| crystal | space group | method | result | observed |
|---|---|---|---|---|
| Ac2 Cu2 O5 | P42/mmc, No. 131 | DFT (r2SCAN) | calculated density 8.97 g/cm³; decomposition energy ΔEd (compound minus competing phases) 14 meV atom⁻¹; cohesive energy 5.56 eV/atom | - |
| Hf2 Ir3 Lu3 | P63/mcm, No. 193 | a learned potential, which relaxed it where DFT didn't | MLIP-relaxed volume 20.17 A^3/atom; formation energy from geometry optimization with a machine learning interatomic potential alone -0.825 eV/atom; energy relative to competing phases after MLIP-only relaxation 51 meV atom⁻¹ | - |
| Li1 Na5 O7 Si2 | P1, No. 1 | DFT (r2SCAN) | calculated density 2.65 g/cm³; decomposition energy ΔEd (compound minus competing phases) 34 meV atom⁻¹ | - |
| F7 Li1 Mn2 Ni1 | P-1, No. 2 | r2SCAN+U | net magnetic moment μ 0.73 μ_B/atom | - |
| rocksalt ytterbium monoxide | - | DFT (r2SCAN) | bulk modulus B0 132 GPa | bulk modulus = 130 GPa (give or take 10, by x-ray diffraction under pressure) |
| As1 Ir2 Si1 Sr1 | P4/nmm, No. 129 | DFT (r2SCAN) | average volume per atom 18.5 A^3/atom | - |
| LiCa2FeN2 | P42/mcm | DFT (r2SCAN) | maximum spin polarization of the current over all directions 0.0 %; largest altermagnetic band splitting 0.00 eV; average altermagnetic spin splitting 0.000 eV; E(lowest non-altermagnetic order) − E(lowest altermagnetic order) -20.0 meV per magnetic atom | - |
| LuAP | Pnma, No. 62 | G0W0 from r2SCAN | offset of the smallest direct gap above the band gap in G0W0 starting from r2SCAN 0.00 eV | - |
| NaCuO2 | C2/m | DFT (r2SCAN) | average volume per atom 11.4 A^3/atom | volume = 11.45 Å³/atom (diffraction) |
| chromium(III) telluride | P-31c, No. 163 | DFT (r2SCAN) | ΔHf -0.46 eV/atom | - |
| lanthanum zinc titanate | R-3, No. 148 | DFT (r2SCAN) | ΔHf -3.27 eV/atom | - |
| ordered RuTe0.5Se1.5 | R-3, No. 148 | DFT (r2SCAN) | ΔHf -0.41 eV/atom | - |
| tellurium | Pm-3m, No. 221 | DFT-PBE | calculated density 6.47 g/cm³; decomposition energy ΔEd (compound minus competing phases) 45 meV atom⁻¹ | Te (hexagonal-rhombohedral, metallic, P3121): density = 6.24 g/cm³ |
| K1 Nb1 S2 | P63/mmc, No. 194 | LAK | calculated LAK direct–fundamental gap difference 0.40 eV | - |
| Cs1 F7 Hf1 Pb1 | C2/c, No. 15 | DFT-PBE | ΔHf -3.20 eV/atom | - |
| In1 Pd1 Y1 | P-62m, No. 189 | DFT (r2SCAN) | calculated density 7.89 g/cm³; decomposition energy ΔEd (compound minus competing phases) -49 meV atom⁻¹; cohesive energy 4.44 eV/atom; density of states at the Fermi level 0.76 per eV per atom | - |
| Co4 F13 | Immm, No. 71 | r2SCAN+U | calculated min. direct gap 1.49 eV | - |
| Fr2MgI4 | I4/mmm | r2SCAN+rVV10 | average volume per atom 46.2 A^3/atom | - |
| Pt2HfGa | P63/mmc | DFT (r2SCAN) | average volume per atom 17.0 A^3/atom | - |
| Ge1 Ni1 Zr1 | Pnma, No. 62 | hybrid DFT (HSE06) | calculated band gap 0.00 eV | - |
| lithium potassium molybdate | P213, No. 198 | DFT (r2SCAN) | average volume per atom 17.4 A^3/atom | - |
| Cl3 Tl1 V1 | P63/mmc, No. 194 | r2SCANh | ΔHf -1.67 eV/atom | - |
| MnCrO4 | P-421m | r2SCAN+U | ΔHf -1.94 eV/atom | - |
| C2 Os1 U2 | I4/mmm, No. 139 | DFT-PBE | ΔHf -0.20 eV/atom | - |